hexagonal HfW<sub>3</sub>C<sub>2</sub> in #194, -1% biaxial strain in the (0001) plane / WC / volume: 13 A^3/atom
orthorhombic CdIn<sub>2</sub>Se<sub>2</sub>Te<sub>2</sub> in #40 / MACE-MPA-0 (machine-learned potential) / isotropic shear modulus μ (Hill approximation): 12.27 GPa / Hill Young's modulus E<sub>H</sub>: 31.57 GPa / max. Γ phonon freq. (computed cell): 199.9 cm⁻¹ / E − E(C2 ordering): 14.44 meV/atom / Poisson's ratio ν<sub>H</sub> in the Hill approximation: 0.287 / longitudinal sound velocity v<sub>l</sub> (polycrystalline): 2.795 km/s
trigonal NbSTe in #164, on the lattice of MoSTe / LDA (remark: doubtful) / density of states within about 0.4 eV of the Fermi energy: 0.796 states/eV per atom
orthorhombic LaCoAl<sub>4</sub> in #51 / PBEsol / volume: 18 A^3/atom [experiment: volume = 18.40 Å³/atom (diffraction)]
trigonal K<sub>2</sub>Al<sub>2</sub>SSe<sub>3</sub> in #156 / PET-OMAD-S+D3(BJ) (machine-learned potential) / lowest zone-center optical phonon frequency (negative if imaginary): -51.78 cm⁻¹
tetragonal TaSbO<sub>5</sub> in #107 / HSE06@PBE / computed lowest direct band-gap energy E<sub>dir</sub>: 3.920 eV
monoclinic Te<sub>2</sub>As<sub>2</sub>S in #12, -1.2% biaxial strain in the (100) plane / PET-OMat-S+D3(BJ) (machine-learned potential) / volume: 25 A^3/atom
orthorhombic PtNi<sub>3</sub>Ge<sub>2</sub>Si<sub>2</sub> in #38 / r²SCAN+rVV10 / computed E<sub>g</sub>: 0.0 eV